Calculated properties

With PET-OMat-S (machine-learned potential), we obtain for HfCo2 (space group Fd-3m) (remark: without LO-TO splitting) a top zone-centre optical mode of 308 1/cm.
When Sn (alpha-Sn, diamond structure, Fd-3m) is measured, the highest zone-centre phonon is 197 cm⁻¹ (film, Raman spectroscopy). With DFT-r2SCAN, we obtain for α-tin (space group Fd3̄m) (remark: without LO-TO splitting) a top zone-centre optical mode of 190 1/cm.
With PET-OMat-S (machine-learned potential), we obtain for monoclinic Ni₂GeSi (space group P2₁) (remark: without LO-TO splitting) a top zone-centre optical mode of 357 1/cm.
With DFT-PBEsol, we obtain for rhombohedral InGaPAs (space group R3m) (remark: without LO-TO splitting) a top zone-centre optical mode of 315 1/cm.
Calculations on tetragonal YSc₄N₅ (space group I4/m) (-1% biaxial strain parallel to (110)) with PET-MAD-S 1.6 (machine-learned potential) (remark: without LO-TO splitting) yield a top zone-centre optical mode of 573 1/cm.
Calculations on tetragonal NbCu (space group P4/mmm) with DFT-PBE (remark: without LO-TO splitting) yield a top zone-centre optical mode of 227 1/cm.
Calculations on tetragonal Pb₂SnTiO₆ (space group P4/mmm) with MACE-MPA-0 (machine-learned potential) (remark: without LO-TO splitting) yield a top zone-centre optical mode of 725 1/cm.
Calculations on VCoSi (space group F-43m) with DFT-PBEsol (remark: without LO-TO splitting) yield a top zone-centre optical mode of 372 1/cm.
In the lab, LiNbO3 (R-3) at ambient pressure shows a highest zone-centre phonon of 738 cm⁻¹ (powder, Raman scattering). With DFT-PBE, we obtain for ferroelectric lithium niobate (pressure: 3 GPa) (remark: without LO-TO splitting) a top zone-centre optical mode of 865 1/cm.
With DFT-PBEsol, we obtain for Sc3C2Br (space group P-3m1) (on the lattice of Sc3C2Cl) (remark: without LO-TO splitting) a top zone-centre optical mode of 624 1/cm.
Calculations on trigonal SbBAs₂ (space group P3̄m1) with DFT (LDA) (remark: without LO-TO splitting) yield a top zone-centre optical mode of 815 1/cm.
Calculations on In3GaAl2N6 (space group P3m1) with PET-OMAD-S (machine-learned potential) (remark: without LO-TO splitting) yield a top zone-centre optical mode of 771 1/cm.
Calculations on orthorhombic ZrW₃Si₄ (space group Pmm2) with PET-OMat-S (machine-learned potential) (remark: doubtful: it relaxed to a cell whose proportions differ from the given one's by over 8%; without LO-TO splitting) yield a top zone-centre optical mode of 420 1/cm.
Calculations on monoclinic GeSi₁₁ (space group C2) with GFN1-xTB (tight binding) (remark: without LO-TO splitting) yield a top zone-centre optical mode of 441 1/cm.
Calculations on orthorhombic bismuth tantalate (space group Cmmm) with DFT-PBEsol (remark: without LO-TO splitting) yield a top zone-centre optical mode of 760 1/cm.
Calculations on rhombohedral B₂NP (space group R3m) ((112̄0)-plane biaxial strain: +1.6%, cell clamped out of plane) with DFT-PBEsol (remark: without LO-TO splitting) yield a top zone-centre optical mode of 942 1/cm.
With DFT-PBE, we obtain for NiSi2 (space group Fm-3m) (remark: without LO-TO splitting) a top zone-centre optical mode of 312 1/cm.
With EAM (force field), we obtain for Ti (space group P6/mmm) (remark: without LO-TO splitting) a top zone-centre optical mode of 285 1/cm.
With DFT (LDA), we obtain for orthorhombic Al₃P₂As (space group Imm2) (+2.4% biaxial strain parallel to (001)) (remark: without LO-TO splitting) a top zone-centre optical mode of 424 1/cm.
With DFT-PBEsol, we obtain for CsCl-type CoHf (remark: not the ground state; without LO-TO splitting) a top zone-centre optical mode of 170 1/cm.
With vdW-DF-cx, we obtain for tetragonal Cd₂SSe (space group P4̄m2) (+1.5% biaxial strain parallel to (001)) (remark: without LO-TO splitting) a top zone-centre optical mode of 256 1/cm.
With SevenNet-l3i5 (machine-learned potential), we obtain for orthorhombic SnSi₃O₈ (space group Immm) (remark: without LO-TO splitting) a top zone-centre optical mode of 880 1/cm.
Calculations on rhombohedral BaHgTe₂ (space group R3̄m) with PET-MAD-S 1.6 (machine-learned potential) (remark: without LO-TO splitting) yield a top zone-centre optical mode of 111 1/cm.
Calculations on hcp silver with DFT (LDA) (remark: without LO-TO splitting) yield a top zone-centre optical mode of 188 1/cm.
Calculations on ScNbMnCo (space group P4mm) with PET-OMat-S (machine-learned potential) (remark: without LO-TO splitting) yield a top zone-centre optical mode of 302 1/cm.
With DFT-PBEsol, we obtain for Mg3CdO4 (space group Pm-3m) (+1% biaxial strain in the (001) plane) (remark: without LO-TO splitting) a top zone-centre optical mode of 585 1/cm.
With PET-OMAD-S (machine-learned potential), we obtain for tetragonal TaRuCoAl (space group P4mm) (+1.5% biaxial strain parallel to (001)) (remark: without LO-TO splitting) a top zone-centre optical mode of 380 1/cm.
Calculations on trigonal GeSSe (space group P3m1) with DFT (LDA) (remark: without LO-TO splitting) yield a top zone-centre optical mode of 348 1/cm.
Measurements on unstrained FeSi (cubic, P213) find a highest zone-centre phonon of 466 cm⁻¹ (single crystal, 20 K, infrared reflectivity with Kramers-Kronig analysis). With DFT-PBEsol, we obtain for cubic iron monosilicide (space group P2₁3) (keeping the OsSi lattice) (remark: without LO-TO splitting) a top zone-centre optical mode of 333 1/cm.
With PBE+D3(BJ), we obtain for hexagonal InGaSe₂ (space group P6̄m2) (remark: without LO-TO splitting) a top zone-centre optical mode of 288 1/cm.
Measurements on unstrained CuCl (F-43m) find a highest zone-centre phonon of 173 cm⁻¹ (single crystal, 80 K, Raman). With DFT-PBEsol, we obtain for nantokite (copper(I) chloride) (+1.5% biaxial strain parallel to (110)) (remark: without LO-TO splitting) a top zone-centre optical mode of 190 1/cm.
With DFT-PBEsol, we obtain for tetragonal InAlN₂ (space group I4̄2d) (+1.2% biaxial strain parallel to (001)) (remark: without LO-TO splitting) a top zone-centre optical mode of 686 1/cm.